Benchmark for Rh2S3 (Pbcn)

Formation energy. Experiment gives -260 kJ/mol, or -0.54 eV/atom (formation enthalpy, 298 K, thermochemical tables), -262.8 kJ/mol, or -0.5447 eV/atom (formation enthalpy, 298 K), -243 kJ/mol, or -0.504 eV/atom (formation enthalpy, orthorhombic, 298 K) and -262.47 kJ/mol, or -0.54406 eV/atom (formation enthalpy, 298 K). Calculations give -0.422 eV/atom with BLYP, -0.724 eV/atom with HSE06, -0.445 eV/atom with BEEF-vdW, -0.648 eV/atom with SCAN, -0.55 eV/atom with the RPA on formation and cohesion (on r2SCAN's orbitals), -0.493 eV/atom with PBE, -0.598 eV/atom with PBEsol, -0.429 eV/atom with MACE-MPA-0 (a learned potential that was trained on PBE), at its own relaxed structure and not DFT's, -0.626 eV/atom with r2SCAN, -0.651 eV/atom with LDA, -0.75 eV/atom with PBE0, -0.591 eV/atom with OFR2, -0.558 eV/atom with optB88-vdW and -0.445 eV/atom with BEEF-vdW, with its ensemble's spread.

Density. Measurements give 6.4 g/cm³ (orthorhombic). Calculations give 6.37 g/cm³ with r2SCAN and 6.43 g/cm³ with r2SCAN+rVV10.

Band gap. Experiment gives 0.8 eV (orthorhombic, thermal gap). Calculations give 0.23 eV with AM05, 0.73 eV with DD-r2SCANH with spin-orbit coupling, on the r2SCAN structure, 1.52 eV with B3LYP, 0.23 eV with LDA, 1.15 eV with HSE06, on the r2SCAN structure, 0.20 eV with PBE, 0.24 eV with PBE+D3, 0.46 eV with r2SCAN, 1.15 eV with HSE06, 0.22 eV with PBEsol, 5.43 eV with LC-ωPBE, on the r2SCAN structure, 0.28 eV with revPBE+D3, 1.04 eV with r2SCANh, on the r2SCAN structure and 1.84 eV with PBE0.

Cohesive energy. Measurements give 4.61 eV per atom. Calculations give 4.45 eV/atom with the RPA on formation and cohesion (on r2SCAN's orbitals), 4.45 eV/atom with RPA, on the r2SCAN structure, 4.57 eV/atom with r2SCAN and 4.82 eV/atom with r2SCAN+rVV10.

Volume. Experiment gives 15.54 Å³/atom (diffraction). Calculations give 15.74 Å³/atom with PET-OMATPES (a learned potential that was trained on r2SCAN), at its own relaxed structure and not DFT's, 15.47 Å³/atom with PBE0, 15.45 Å³/atom with HSE06, 15.54 Å³/atom with r2SCAN+D3, 15.29 Å³/atom with PBEsol, 15.75 Å³/atom with rev-vdW-DF2, 15.92 Å³/atom with PBE, 15.75 Å³/atom with r2SCAN, 15.93 Å³/atom with PET-OMat (a learned potential that was trained on PBE), at its own relaxed structure and not DFT's, 16.29 Å³/atom with MACE-MPA-0 (a learned potential that was trained on PBE), at its own relaxed structure and not DFT's, 15.7 Å³/atom with vdW-DF3-opt2, 15.1 Å³/atom with HSEsol, 15 Å³/atom with LDA and 16.01 Å³/atom with r2SCAN-L.